{"compound": "Zr5TiN6", "space_group": "#123", "method": "r²SCAN", "formation energy per atom [eV per atom]": -1.91}
{"compound": "Pb2BaF6", "space_group": "#71", "method": "r²SCAN", "remark": "without LO-TO splitting", "highest phonon wavenumber at q = 0 (without LO–TO splitting) [1/cm]": 315}
{"compound": "ordered W1.5Mo1.5Al", "space_group": "#25", "method": "r2SCAN+D3(BJ)+SOC", "density of states within about 0.2 eV of the Fermi energy [states/eV per atom]": 0.414}
{"compound": "Al2CuSe3Cl", "space_group": "#8", "method": "SevenNet-0 (machine-learned potential)", "arithmetic mean of the Voigt and Reuss shear moduli [GPa]": 16.62, "polycrystalline Young's modulus (Hill) [GPa]": 42.52, "Poisson's ratio νH in the Hill approximation": 0.280, "longitudinal sound velocity vl (polycrystalline) [km/s]": 3.811, "polycrystalline shear wave velocity [km/s]": 2.108, "Debye temperature from elastic wave velocities [K]": 240.0}
{"compound": "MoW2TaP4", "space_group": "#187", "method": "HSE06", "remark": "doubtful: it includes the strain energy of another functional's geometry", "formation energy per atom [eV per atom]": -0.67}
{"compound": "Ba2In2O5", "space_group": "Ima2", "system": "+2% biaxial strain in the (001) plane", "method": "HSE06", "calculated band gap Eg [eV]": 2.06, "experiment": "Ba2In2O5 (Ima2): optical gap = 2.94 eV (at an unstated temperature, by diffuse reflectance spectroscopy, on a polycrystal)"}
{"compound": "PdCo3Ni2", "space_group": "#187", "system": "(11-20) biaxial strain, ε = -1.5%", "method": "vdW-DF-C09", "density of states within about 0.2 eV of the Fermi energy [states/eV per atom]": 1.078, "spin polarization around the Fermi energy [%]": -70.69, "max. atomic spin moment ms [μ_B]": 1.742}
{"compound": "half-Heusler MgLiAs", "method": "HSE06", "calculated direct band gap [eV]": 2.525}
{"compound": "AlSc3GeO8", "space_group": "#8", "method": "MACE-MPA-0+D3(BJ) (machine-learned potential)", "Debye temperature from elastic wave velocities [K]": 524.8}
{"compound": "Al3Zr3Si2C4", "space_group": "#164", "system": "fixed Ti3Al3Si2C4 cell", "method": "HSE06", "calculated band gap Eg [eV]": 0.00}
{"compound": "Bi3AsSe6", "space_group": "R3m", "system": "+2% biaxial strain in the (0001) plane", "method": "r2SCAN+D3(BJ)", "lattice parameter a [Å]": 4.129, "unit-cell edge length c [Å]": 56.61, "ρ [g/cm³]": 7.008, "average nearest-neighbour interatomic distance [Å]": 2.850, "shortest As nearest-neighbour distance [Å]": 2.710, "longest As–X distance (X = first-shell neighbor) [Å]": 2.890}
{"compound": "CrFe5Pd4", "space_group": "Cmmm", "method": "r²SCAN", "remark": "doubtful", "Poisson's ratio νH in the Hill approximation": 0.339, "longitudinal sound velocity vl (polycrystalline) [km/s]": 4.829, "polycrystalline shear wave velocity [km/s]": 2.385, "Debye temperature from elastic wave velocities [K]": 335.1}
{"compound": "Ba3SnS4", "space_group": "Pmm2", "method": "r²SCAN", "remark": "doubtful", "average ε∞": 5.963, "mean long-wavelength refractive index": 2.442}
{"compound": "Hg3CdSe3Te", "space_group": "#160", "method": "HSE06", "formation energy per atom [eV per atom]": -0.39}
{"compound": "fergusonite LaNbO4", "space_group": "C2/c", "method": "PBEsol", "lowest Γ-point phonon frequency excluding acoustic modes (imaginary reported as negative) [1/cm]": 111.3, "average ε∞": 4.931, "mean long-wavelength refractive index": 2.221, "experiment": "refractive index = 2.087 (at 589 nm, least principal value)"}
{"compound": "As3P", "space_group": "#2", "method": "rVV10", "lowest Γ-point phonon frequency excluding acoustic modes (imaginary reported as negative) [1/cm]": 64.12}